formula  symmetry  case  theory  computed band gap [eV]  experiment
Ga2AlN3  I-4m2  +0.8% uniaxial strain along [110]  LAK  3.11  Ga2AlN3 (alloy, P63mc): band gap = 4.09 eV (film, photoluminescence peak)
ReFe2In  #225  constrained to the MnFe2In lattice  PBEsol+SOC  0.00  -